First-principles data

We ran r²SCAN+rVV10 on Rb3LiBe4As4 (Cm, No. 8) and found that its B0 is 25 GPa.
We ran r²SCAN+U on SrLaFe2O6 (C2/m) (remark: the magnetic order is undecided) and found that its maximum local magnetic moment is 3.88 μ_B, its magnetization is 0.39 T, its modulus of the electron spin polarization P(EF) is 100 % and its energetic preference for ferromagnetism over the lowest-lying alternative ordering is -35 meV per magnetic atom.
When KNH2 (P21/m) is calculated with HSE06, the computed band gap Eg is 3.68 eV.
When MgIr2Sn2 (P-3m1, No. 164) is calculated with r2SCAN, the volume per atom is 18.8 Å^3/atom.
We ran r2SCAN on CoPd (R-3m, No. 166) and found that its formation energy per atom is 0.11 eV per atom.
We ran HSE06 on β-strontium imide and found that its computed band gap Eg is 3.04 eV.
In experiments on PbWO4 (I41/a), the volume is 14.89 Å³/atom (diffraction). When scheelite-type lead(II) tungstate is calculated with PBE, the volume per atom is 15.7 Å^3/atom.
Experimentally, FeTiO3 (R-3) has a density of 4.75 g/cm³ (298 K). We ran r²SCAN+U on iron titanium trioxide (FeTiO3) (P-1, No. 2) and found that its crystallographic density Dx is 4.74 g/cm3 and its energy relative to competing phases is -15 meV/atom.